Simulation summary

| Formula | Symmetry | System | Functional | Remark | Result | experiment |
|---|---|---|---|---|---|---|
| VInSrO4 | I4mm | - | r2SCAN | - | D(E) averaged from about 0.2 eV below to about 0.2 eV above EF 0.234 states/eV per atom | - |
| C54 TiSi2 | - | - | PBE | - | D(E) averaged from about 0.2 eV below to about 0.2 eV above EF 0.373 states/eV per atom | - |
| MoReS3Se | P3m1 | - | PBEsol | - | D(E) averaged from about 0.2 eV below to about 0.2 eV above EF 0.605 states/eV per atom; maximum local spin moment 0.000 Bohr magnetons | - |
| W | - | - | PBEsol | - | D(E) averaged from about 0.2 eV below to about 0.2 eV above EF 0.449 states/eV per atom; average Fermi velocity 8.232 10⁵ m/s; direction-averaged Drude plasma frequency 7.787 eV; product of resistivity and electron mean free path, averaged over directions 7.943 10⁻¹⁶ Ω m² | plasma energy 6.2 eV (295 K, Drude fit); W (Im-3m): product of resistivity and mean free path 10.1 10⁻¹⁶ Ω m² (film, by Fuchs' model, Fuchs-Sondheimer fit of resistivity against thickness) |
| Ru2PtNi | P3m1 | -1.5% biaxial strain in the (0001) plane, other dimensions held | optB88-vdW | doubtful: the k-mesh, or the interpolation on it, may be too coarse | D(E) averaged from about 0.2 eV below to about 0.2 eV above EF 1.314 states/eV per atom | - |
| Sn2S2SeTe | P3m1 | +1.5% (0001) biaxial strain | r²SCAN+D3(BJ) | - | D(E) averaged from about 0.2 eV below to about 0.2 eV above EF 0.210 states/eV per atom | - |
| LiRhIn2 | Fm-3m | - | PBEsol | - | D(E) averaged from about 0.2 eV below to about 0.2 eV above EF 0.365 states/eV per atom; average Fermi velocity 9.097 10⁵ m/s | - |
| VTiO4 | I-4m2 | input structure: Imm2 | LDA | - | D(E) averaged from about 0.2 eV below to about 0.2 eV above EF 0.533 states/eV per atom; spin polarisation near the Fermi level 83.35 %; maximum local spin moment 0.788 Bohr magnetons | - |
| 3R-TaS2 | R3m | - | r2SCAN | - | D(E) averaged from about 0.2 eV below to about 0.2 eV above EF 0.709 states/eV per atom; average Fermi velocity 2.829 10⁵ m/s | - |
| Al2CoLa | Cmmm | +2% (001) biaxial strain | PBEsol | - | D(E) averaged from about 0.2 eV below to about 0.2 eV above EF 0.948 states/eV per atom; strain-induced change in total energy 4.859 meV atom⁻¹; direction-averaged in-plane stress σip (positive for tension) 1.521 GPa | - |
| AuLuGe | P63mc | - | PBEsol+D3(BJ) | doubtful | D(E) averaged from about 0.2 eV below to about 0.2 eV above EF 0.151 states/eV per atom | - |
| FeRhGe | P-62m | - | PBEsol | - | D(E) averaged from about 0.2 eV below to about 0.2 eV above EF 0.704 states/eV per atom; spin polarisation near the Fermi level -63.66 %; maximum local spin moment 2.762 Bohr magnetons | - |
| AgAl | C2/m | fixed AlCu cell | r2SCAN | - | D(E) averaged from about 0.2 eV below to about 0.2 eV above EF 0.164 states/eV per atom | - |
| Ta2CN | P3m1 | -3% biaxial strain in the (0001) plane, other dimensions held | optB86b-vdW | - | D(E) averaged from about 0.2 eV below to about 0.2 eV above EF 0.533 states/eV per atom; average Fermi velocity 3.832 10⁵ m/s | - |
| ZrTi3N4 | Cmmm | +1.6% biaxial strain in the (001) plane, other dimensions held | PBE | - | D(E) averaged from about 0.2 eV below to about 0.2 eV above EF 0.450 states/eV per atom; strain-induced change in total energy 9.877 meV atom⁻¹; direction-averaged in-plane stress σip (positive for tension) 9.466 GPa | - |
| NbSe2 | - | sheet, +1.2% biaxial strain in its plane | r2SCAN | - | D(E) averaged from about 0.2 eV below to about 0.2 eV above EF 0.931 states/eV per atom; strain-induced change in total energy 3.702 meV atom⁻¹; mean normal membrane stress (tension positive) 1.494 N/m | - |